Simulation summary

We ran HSE06+D3 on GaBr2I (P-1) (at a pressure of 6 GPa) and found that its average volume per atom is 27.3 Å³ per atom.
When Pb2CdSnTe4 (P4mm) is calculated with PET-OMat-S (machine-learned potential), the average volume per atom is 33.3 Å³ per atom.
When h-BN (P63/mmc) (+3.6% uniaxial strain along [1-100]) is calculated with DFT-LDA, the average volume per atom is 8.7 Å³ per atom. Measurements on unstrained BN (P63/mmc) find a volume of 9.04 Å³/atom (diffraction).
When Ca4La4IrRu (I4/mmm) (biaxially strained by -1% in the (001) plane) is calculated with r²SCAN, the average volume per atom is 36.1 Å³ per atom.
When CaCd5P4 (P-3m1) is calculated with HSE, the average volume per atom is 22.0 Å³ per atom.
We ran GFN1-xTB (tight binding) on B5N2P2As (I-4m2) (uniaxial strain ∥ [001]: -3%) and found that its average volume per atom is 9.6 Å³ per atom.
When La2RhAuC (P4/mmm) is calculated with HSE12+SOC, the average volume per atom is 22.1 Å³ per atom.
We ran PET-OMAD-S (machine-learned potential) on HgCd3S4 (P-4m2) and found that its average volume per atom is 24.9 Å³ per atom.
When Ru2PdPtO8 (Immm) is calculated with GGA-PBEsol, the average volume per atom is 10.5 Å³ per atom.
We ran MACE-MPA-0 (machine-learned potential) on Sr2PbSnO6 (P21/c) and found that its average volume per atom is 14.5 Å³ per atom.
When CaGaH5 (P21) is calculated with r²SCAN+D3(BJ), the average volume per atom is 10.3 Å³ per atom.
We ran r²SCAN+D3(BJ)-ATM on TiS2Br2 (C2/m) and found that its average volume per atom is 24.3 Å³ per atom.